Computed values

Within r2SCAN, TlBa2AgTe4 in I-42m is found to have a density ρ of 6.70 g/cm^3, an energy relative to competing phases of 83 meV atom⁻¹ and a cohesive energy of 3.35 eV atom⁻¹.
LiRaBr3 in Pm-3m, No. 221 was studied in r2SCAN+rVV10, where its net magnetization equals 0.00 μ_B/atom.
NpTcB4 in Cmmm, No. 65 was studied in r2SCAN, where its largest local moment equals 2.82 μ_B, its J_s equals 0.00 T, its magnitude of the spin polarization at the Fermi level equals 0.0 % and its lowest energy among non-FM spin configurations, referenced to FM equals -23 meV per magnetic atom.
V2O5 in Cmm2 was studied in r2SCAN, where its volume equals 12.5 Å³/atom. Experiment gives V2O5 (Pmmn) a volume of 12.91 Å³/atom (diffraction).